{"formula": "MnTiN2", "sg": "R-3m", "xc": "DFT-r2SCAN", "E_f [eV/atom]": -1.2}
{"formula": "GaV2O4 spinel", "sg": "Fd-3m", "xc": "a learned potential, on slabs that it relaxed and DFT didn't", "area-weighted surface energy of the Wulff shape (MLIP-relaxed slabs, no DFT relaxation) [J m⁻²]": 1.48, "surface area share of the dominant form in the equilibrium morphology (slabs relaxed by ML potential, not DFT) [%]": 71, "Wulff shape flatness (MLIP-relaxed slabs, no DFT relaxation)": 1, "elongation of the equilibrium crystal shape from slabs relaxed with a machine-learned potential rather than DFT": 1, "sphericity of the equilibrium crystal shape from slabs relaxed with a machine-learning potential rather than DFT": 0.89}
{"formula": "hexagonal intermetallic PtZn3", "sg": "P6_3/mmc", "case": "(0001) surface", "xc": "DFT-r2SCAN", "work function Φ [eV]": 4.7}
{"formula": "monoclinic MoTeO6", "sg": "P2_1/c", "xc": "r2SCAN+U", "shear modulus μ [GPa]": 94, "elastic modulus (E) [GPa]": 205}
{"formula": "orthorhombic barium strontium iron oxide (Ba5SrFe4O12)", "sg": "Cmmm", "xc": "r2SCAN+U", "net magnetization [μ_B/atom]": 0.0}
{"formula": "monoclinic Li2HgZnGa2S6", "sg": "C2", "xc": "the study of doping limits (r2SCAN, against HSE06's band edges)", "p-type Fermi level limit above E_v [eV]": 1.06, "n-type doping limit below the CBM [eV]": 0.94, "lesser of the p-type doping limit above E_V and the n-type doping limit below E_C [eV]": 0.94}
{"formula": "La9GaSe11", "sg": "C2", "xc": "r2SCAN+rVV10", "V/N [Å³ per atom]": 27}
{"formula": "rhombohedral cesium dysprosium telluride (CsDyTe2)", "sg": "R-3m", "xc": "the study of doping limits (r2SCAN, against HSE06's band edges)", "p-type Fermi level limit above E_v [eV]": -0.53, "n-type doping limit below the CBM [eV]": -0.78}
{"formula": "orthorhombic barium tungsten oxide (Ba2WO5)", "sg": "Pnma", "xc": "DFT-HSE06", "net magnetization [μ_B/atom]": 0.0}
{"formula": "Ba2Ge3SiO10", "sg": "P21", "xc": "DFT-HSE06", "computed E_g (direct) [eV]": 5.37, "theoretical density [g/cm^3]": 4.31, "E_hull (compound itself excluded from the hull) [meV atom⁻¹]": 28}
{"formula": "orthorhombic niobium sulfide (Nb3S4)", "sg": "Pnnm", "case": "(310) surface", "xc": "r2SCAN+rVV10", "surface energy [J m⁻²]": 1.5}
{"formula": "orthorhombic rubidium lutetium titanium oxide (Rb2Lu2Ti3O10)", "sg": "Pbca", "xc": "DFT-r2SCAN", "elongation of the equilibrium crystal habit": 1.11, "flatness of the equilibrium crystal shape": 8.24, "dominant facet family's share of the equilibrium crystal shape (ECS) area [%]": 81, "area-weighted mean surface energy from the Wulff construction [J m⁻²]": 0.29}
{"formula": "Ba4Cd4Ge19", "sg": "I-43m", "xc": "DFT-r2SCAN", "E_f [eV/atom]": -0.2}
{"formula": "Lu2O2Te", "sg": "P21/m", "xc": "DFT-PBEsol", "theoretical density [g/cm^3]": 9.05, "E_hull (compound itself excluded from the hull) [meV atom⁻¹]": -97}
{"formula": "tetragonal magnesium cobalt chromium oxide (MgCoCrO4)", "sg": "P4_122", "xc": "DFT-r2SCAN", "computed energy gap [eV]": 0.2}
{"formula": "tetragonal intermetallic Pt3Cd8", "sg": "I4/mmm", "case": "no spin", "xc": "DFT-r2SCAN", "computed energy gap [eV]": 0.0}
{"formula": "Pt5Ag4B", "sg": "P31m", "xc": "DFT-r2SCAN", "E_f [eV/atom]": -0.1}
{"formula": "tetragonal barium mercury selenide (BaHgSe2)", "sg": "I4/mcm", "xc": "r2SCAN+rVV10", "shear modulus μ [GPa]": 16, "elastic modulus (E) [GPa]": 41}
{"formula": "Cd2GeSiAs4", "sg": "I-42m", "xc": "DFT-r2SCAN", "E_f [eV/atom]": -0.1}
{"formula": "orthorhombic Hf3Ge2As4", "sg": "Pnma", "case": "(120) surface", "xc": "r2SCAN+rVV10", "surface energy [J m⁻²]": 1.5}
{"formula": "cubic intermetallic AcMgNi4", "sg": "F-43m", "xc": "DFT-r2SCAN", "largest site-resolved magnetic moment [μ_B]": 0.25, "net magnetization [T]": 0.10, "abs((N_↑ − N_↓)/(N_↑ + N_↓)) at E_F [%]": 64, "energy of the lowest non-ferromagnetic order relative to the ferromagnetic state [meV per magnetic atom]": 6}
{"formula": "tetragonal nickel arsenide (Ni2As)", "sg": "P4/nmm", "case": "(111) surface, no spin", "xc": "DFT-r2SCAN", "surface energy [J m⁻²]": 0.9}
{"formula": "trigonal strontium zinc nitride (SrZn2N2)", "sg": "P-3m1", "case": "light: sun, lifetime: 1, gap: HSE06, bands: semilocal", "xc": "HSE06, with r2SCAN's spin-orbit correction", "computed absorber band gap in the cell [eV]": 1.65, "measured": "band gap 1.6 eV (powder)"}
{"formula": "trigonal copper arsenide (Cu19As2)", "sg": "P-3", "xc": "DFT-r2SCAN", "theoretical density [g/cm^3]": 9.00, "E_hull (compound itself excluded from the hull) [meV atom⁻¹]": 24, "cohesive energy per atom [eV/atom]": 3.77, "density of states at the Fermi energy [per eV per atom]": 0.24}